DFT results

compound  space group  system  theory  atomic volume [Å^3/atom]  expt.
lead metastannate  R-3  under uniaxial strain of +4.5% in the [1-100] direction  DFT-r2SCAN  17.0  unstrained PbSnO3 (Fd-3m): volume 15.39 Å³/atom (diffraction)
lanthanum trifluoride  P63/mmc  -  DFT-PBEsol  13.4  volume 13.70 Å³/atom (diffraction)